Calculated properties

| Formula | Space group | System | Functional | Remark | Result | experiment |
|---|---|---|---|---|---|---|
| WMoSe4 | Pmma | (100) in-plane biaxial strain of +3% | GW (G0W0 from PBEsol) | - | computed smallest direct gap 1.502 eV | unstrained WMoSe4 (alloy, P63/mmc): smallest direct gap 1.56 eV (optical absorption at room temperature) |
| fluorite-type SiO2 | - | - | PET-OMAD-S (machine-learned potential) | - | volume 7.8 Å³ per atom | SiO2 (P3121): volume 12.62 Å³/atom (diffraction) |
| CaCl2 | Fm-3m | on the lattice of SrCl2 | GW (G0W0 from PBE) | - | computed band gap 6.93 eV | unstrained CaCl2 (Pnnm): band gap 10.5 eV (single crystal, XPS and quantum yield) |
| LaAlO3 | Imma | +2% axial strain along [001] at fixed cross-section | DFT (PBEsol) | - | mean electron effective mass 0.67 electron masses | - |
| ZrTiS4 | I-4m2 | (110) in-plane biaxial strain of +1% | DFT (PBEsol) | doubtful | density of states within about 0.2 eV of the Fermi level 0.097 states/eV per atom | - |
| FeS | P63/mmc | - | PET-OMat-S (machine-learned potential) | - | volume 12.2 Å³ per atom | FeS (P-62c): volume 15.08 Å³/atom (294 K, diffraction) |
| Pd2AgAu | Fm-3m | - | r2SCAN meta-GGA | doubtful | density of states within about 0.2 eV of the Fermi level 0.419 states/eV per atom; mean Fermi velocity 3.551 10⁵ m/s | - |
| Hf5Ti3N8 | C2/m | - | DFT (PBEsol) | - | shortest distance from Ti to its first shell of neighbours 2.173 Å; longest distance from Ti to its first shell of neighbours 2.184 Å | - |
| MgAl5 | P2/m | - | PBE+D3 | doubtful: the k-mesh, or the interpolation on it, may be too coarse | density of states within about 0.2 eV of the Fermi level 0.369 states/eV per atom | - |
| cubic antiperovskite Sr3SnO | - | - | DFT (PBE) | - | volume 27.8 Å³ per atom | - |
| SrZrPt4 | F-43m | (110) plane strained biaxially by +1.5%, remaining dimensions unchanged | DFT (PBE) | - | density of states within about 0.2 eV of the Fermi level 0.491 states/eV per atom | - |
| MgZn2O3 | Cm | +2.4% biaxial strain in the (100) plane | MACE-MPA-0 (machine-learned potential) | - | volume 12.6 Å³ per atom | - |